Computed values

[r²SCAN] TiFe (Pm-3m): formation enthalpy = -0.22 eV/atom [lab value: formation enthalpy = -45 kJ/mol (298 K, solution calorimetry in liquid Al)]
[revPBE+D3] Cu2ZnGeSe4 (I-4): formation enthalpy = -0.26 eV/atom